How well do first-principles methods describe CsNb(PO4)2 (C2/m)?

Volume
- calculated, PBE: 17.89 Å³/atom
- calculated, r²SCAN: 16.94 Å³/atom
- measured: 16.70 Å³/atom (diffraction)